{"compound": "Ge2ZrTiO8", "space_group": "Imm2", "method": "HSE06", "mass density [g/cm^3]": 5.465, "mean nearest-neighbor separation [angstrom]": 1.900, "lattice constant a [angstrom]": 6.382, "b lattice parameter [angstrom]": 6.510, "c-axis lattice parameter [angstrom]": 6.032, "mean Ge-site bond distance (CN = 6) [angstrom]": 1.915}
{"compound": "AlLuCO", "space_group": "No. 166", "method": "rSCAN", "remark": "doubtful: it includes the strain energy of another functional's geometry", "E_form [eV per atom]": -1.94}
{"compound": "Ta-Mn-Ru compound TaMn₄Ru", "space_group": "No. 216", "system": "(111) plane strained biaxially by +2%", "method": "r2SCAN", "lattice constant a [angstrom]": 6.685, "mass density [g/cm^3]": 11.17, "mean nearest-neighbor separation [angstrom]": 2.440, "d_min(Mn–first shell) [angstrom]": 2.299, "maximum first-shell bond length around manganese [angstrom]": 2.406, "strain component in the direction normal to (111) [%]": -1.561}
{"compound": "BaSn2Ge2", "space_group": "I4/mmm", "method": "mBEEF", "average volume per atom [Å^3/atom]": 28.4}
{"compound": "SrCa₃O₄ (strontium calcium oxide)", "space_group": "No. 221", "method": "r2SCAN", "one-third of the trace of the high-frequency dielectric tensor": 3.528, "polarization-averaged long-wavelength refractive index": 1.878, "birefringence Δn (n_e − n_o)": 0.000}
{"compound": "Cu3Ga", "space_group": "I4/mmm", "method": "HSE12", "lowest q = 0 optical phonon frequency ν_opt (minus sign if imaginary) [cm⁻¹]": 134.6}
{"compound": "Sc-Y-Ir compound ScYIr₄", "space_group": "No. 216", "method": "PBEsol", "remark": "without LO-TO splitting", "highest-frequency Γ mode without LO–TO splitting [cm⁻¹]": 243}
{"compound": "Rb2InLaS4", "space_group": "P2/m", "method": "optPBE-vdW", "remark": "without LO-TO splitting", "highest-frequency Γ mode without LO–TO splitting [cm⁻¹]": 267}
{"compound": "MgZnS₂ (magnesium zinc sulfide)", "space_group": "No. 122", "method": "DSH", "calculated minimum direct band gap [eV]": 4.607}
{"compound": "Cs₂TlCl₃ (cesium thallium chloride)", "space_group": "No. 71", "method": "r2SCAN+SOC", "average volume per atom [Å^3/atom]": 39.4}
{"compound": "Al₃InN₂As₂", "space_group": "No. 156", "system": "(112̄0) plane strained biaxially by -0.5%", "method": "PBEsol", "remark": "doubtful", "electron-phonon mass enhancement parameter λ": 0.167, "electronic mean free path at T = 300 K [nm]": 21.06}
{"compound": "MgZn₂Se₃ (magnesium zinc selenide)", "space_group": "No. 157", "method": "r2SCAN", "lowest q = 0 optical phonon frequency ν_opt (minus sign if imaginary) [cm⁻¹]": 55.31, "orientation-averaged phonon thermal conductivity at 300 K [W/m·K]": 10.95, "κ_ph(300 K) perpendicular to the c axis [W/m·K]": 10.89, "κ_L,c(300 K) [W/m·K]": 11.07, "mean κ_lat of the monoisotopic crystal at T = 300 K [W/m·K]": 11.46, "expt.": "MgZn2Se3 (alloy, P63mc): thermal conductivity 2.287 W/(m K) (295 K, photopyroelectric calorimetry)"}